Simulation summary

MoMnFeAl in P4mm (+3.6% biaxial strain in the (100) plane) was studied in PBEsol (remark: without LO-TO splitting), where its highest Γ-point phonon frequency equals 334 cm-1. Within r2SCAN, YInO3 (yttrium indium oxide) in Pnma, #62 (+1.5% isotropic strain within the (001) plane) (remark: without LO-TO splitting) is found to have a highest Γ-point phonon frequency of 618 cm-1. Measurements on unstrained YInO3 (P63cm) find a highest zone-centre phonon of 611 cm⁻¹ (powder, 295 K, Raman). BaSeI in Immm, #71 was studied in PBEsol (remark: without LO-TO splitting), where its highest Γ-point phonon frequency equals 280 cm-1. Ta4Nb4SiGe3 in Amm2, #38 was studied in MACE-MPA-0 (machine-learned potential) (remark: without LO-TO splitting), where its highest Γ-point phonon frequency equals 361 cm-1. Zn2Hg3S4Te in R3m, #160 (with the lattice vectors of Cd3Zn2S4Te) was studied in PET-MAD-S 1.6 (machine-learned potential) (remark: without LO-TO splitting), where its highest Γ-point phonon frequency equals 332 cm-1. Within rVV10, F (fluorine) in R-3m, #166 (remark: without LO-TO splitting) is found to have a highest Γ-point phonon frequency of 905 cm-1. Within r2SCAN, Sn2PbFe3 in P6/mmm, #191 (remark: not the ground state; doubtful; without LO-TO splitting) is found to have a highest Γ-point phonon frequency of 245 cm-1. Within HSE06, GaW2C in P6_3/mmc, #194 (at a pressure of 4.5 GPa) (remark: without LO-TO splitting) is found to have a highest Γ-point phonon frequency of 677 cm-1.